[PBEsol] trigonal Sn₃Ge₅ (space group #156), +0.75% strain applied along the [11-20] axis: lattice constant a = 4.225 Å, lattice constant c = 14.01 Å, density = 5.489 g/cm³, mean distance to the nearest neighbour = 2.572 Å, shortest distance from Ge to its first shell of neighbours = 2.500 Å, longest distance from Ge to its first shell of neighbours = 2.645 Å
[CHGNet 0.3.0 (machine-learned potential)] PbRu2TiO6 (space group R3) (remark: without LO-TO splitting): highest zone-center phonon frequency = 482 cm⁻¹
[optB88-vdW] hexagonal InGaSe₂ (space group #186): lowest optical phonon at the zone centre (negative if imaginary) = -31.41 cm⁻¹
[revPBE] L12 PtCu₃, at 7.5 GPa: volume = 12.7 Å³ per atom
[PET-OMAD-S (machine-learned potential)] hexagonal Laves phase TaCr₂, (11-20) plane strained biaxially by +1.2%: energy relative to the unstrained cell = 2.125 meV/atom, mean in-plane stress, positive in tension = 2.140 GPa
[PBEsol] tetragonal Ba₂ZrPbO₆ (space group #123) (remark: doubtful): hole mass (harmonic mean over directions) = 1.162 m_e
[PBE] tetragonal FeRuCo₃Ni₃ (space group #115), -2% strain applied along the [100] axis: net magnetic moment = 1.27 μB per atom
[PBE] rhombohedral RbO₃Cl (space group #160) (remark: without LO-TO splitting): highest zone-center phonon frequency = 877 cm⁻¹
[PBE+U] Eu6Si5C2 (space group Pmmn): lattice constant a = 3.942 Å, lattice constant b = 17.99 Å, lattice constant c = 9.003 Å
[GW (G₀W₀@PBE)] gallium nitride, at 9 GPa: calculated smallest direct gap = 3.234 eV [lab value: GaN (P63mc) at ambient pressure: band gap = 3.4 eV (bulk)]
[PBE] orthorhombic CdZnSnO₄ (space group #51) (remark: doubtful): hole mass (harmonic mean over directions) = 3.247 m_e
[r2SCAN] monoclinic Cu₂GaAlO₄ (space group #7): mean electron effective mass = 0.63 electron masses
[r2SCAN] HfZr2TiSe8 (space group P2/m), +1% biaxial strain in the (100) plane: calculated band gap = 0.32 eV
[SevenNet-0 (machine-learned potential)] trigonal Hf₂N₂Te (space group #164) (remark: without LO-TO splitting): highest zone-center phonon frequency = 502 cm⁻¹
[LDA] L12 LaSn3 (space group Pm-3m), +0.75% uniaxial strain along [001]: volume = 26.2 Å³ per atom [lab value: unstrained LaSn3 (Pm-3m): volume = 27.34 Å³/atom (diffraction)]
[r2SCAN] monoclinic Ga₃AsP₂O₁₂ (space group #5), (100) plane strained biaxially by -0.8% (remark: without LO-TO splitting): highest zone-center phonon frequency = 1185 cm⁻¹
[PBE] orthorhombic TiFe₃Co₂ (space group #65), (010) plane strained biaxially by -1% (remark: doubtful): density of states within about 0.2 eV of the Fermi level = 0.765 states/eV per atom, spin polarisation near the Fermi level = -43.95 %, largest spin moment on one atom = 2.416 μB, energy relative to the unstrained cell = 2.648 meV/atom, mean in-plane stress, positive in tension = -3.275 GPa
[PBEsol+SOC] CsCl-type rubidium chloride, (110) plane strained biaxially by -0.5% (remark: doubtful): hole mass (harmonic mean over directions) = 1.377 m_e
[MACE-MPA-0 (machine-learned potential)] InGaZnO4 (space group R3m), +1% uniaxial strain along [11-20]: energy relative to the unstrained cell = 0.527 meV/atom, uniaxial stress, positive in tension = 1.383 GPa
[MACE-MPA-0 (machine-learned potential)] monoclinic Ti₂CuAl₃ (space group #8): volume = 15.3 Å³ per atom
[WC] orthorhombic In₂AlAs₂Sb (space group #44), +2% strain applied along the [001] axis: calculated band gap = 0.00 eV
[PBEsol] Al3P2As (space group Imm2), -2.25% uniaxial strain along [001], other dimensions held: energy relative to the unstrained cell = 4.195 meV/atom, uniaxial stress, positive in tension = -2.754 GPa
[MACE-MPA-0 (machine-learned potential)] tetragonal TiNb₂CN₂ (space group #107) (remark: without LO-TO splitting): highest zone-center phonon frequency = 615 cm⁻¹
[PBE0@PBE] beta-gallium oxide (space group #12), (001) plane strained biaxially by +3%: calculated smallest direct gap = 4.225 eV [lab value: unstrained Ga2O3 (β, C2/m): smallest direct gap = 4.9 eV (ARPES)]